Simulation summary

BaWS4 (I41/acd) by r2SCAN+rVV10 → magnetic moment 0.00 μ_B/atom
austenitic Ni2MnGa by DFT-r2SCAN → magnetic moment 1.20 μ_B/atom [experiment: saturation moment per atom 1.04 μB]
C (Immm) by r2SCAN+rVV10 → magnetic moment 0.00 μ_B/atom
ordered In0.5Al0.5N (Pna21) by r2SCAN+rVV10 → magnetic moment 0.00 μ_B/atom
Cs2CaCl4 (I4/mmm) by HSEsol → magnetic moment 0.00 μ_B/atom
PtAg2F (R3m) by DFT-r2SCAN (remark: the magnetic order is undecided) → magnetic moment 0.08 μ_B/atom
Sc2TaS6 (P-31m) by r2SCAN+D4 → magnetic moment 0.00 μ_B/atom
La32RuSb23 (I-4) by DFT-PBEsol → magnetic moment 0.00 μ_B/atom
AgMnO4 (I41/a) by DFT-r2SCAN → magnetic moment 0.00 μ_B/atom
Sc2Zr2Ge3Se (Cmcm) by DFT-r2SCAN → magnetic moment 0.00 μ_B/atom
Mg2Ti2C (P-3m1) by DFT-r2SCAN → magnetic moment 0.00 μ_B/atom
CsBOTe (R-3c) by r2SCAN+rVV10 → magnetic moment 0.00 μ_B/atom
Zr2O3 (P-4m2) by DFT-r2SCAN → magnetic moment 0.00 μ_B/atom
Sr2BeSb2 (P42/mcm) by r2SCANh → magnetic moment 0.00 μ_B/atom
Mn2InSbO6 (P1) by r2SCAN+U → magnetic moment 0.00 μ_B/atom
Mg2Cu7Ag3 (R-3m) by DFT-r2SCAN → magnetic moment 0.00 μ_B/atom
Ni2Pd5Al8 (R-3m) by DFT-r2SCAN → magnetic moment 0.00 μ_B/atom
CuBe (P213) by DFT-r2SCAN → magnetic moment 0.00 μ_B/atom
Co2PdPt (P4/mmm) by DFT-r2SCAN → magnetic moment 1.25 μ_B/atom
NiTiO3 (Imm2) by DFT-r2SCAN → magnetic moment 0.00 μ_B/atom [experiment: NiTiO3 (R-3): saturation moment per atom 0.446 μB (in a saturating field, 1.5 K, pulsed-field magnetisation)]
ZnSi2N2 (Pbca) by DFT-r2SCAN → magnetic moment 0.00 μ_B/atom
Ca6Ni16Si7 (Fm-3m) by DFT-r2SCAN → magnetic moment 0.10 μ_B/atom
HfSb2S5 (R-3m) by r2SCAN+rVV10 → magnetic moment 0.00 μ_B/atom
Li2SrCaMgSiN4 (P21/m) by HSEsol → magnetic moment 0.00 μ_B/atom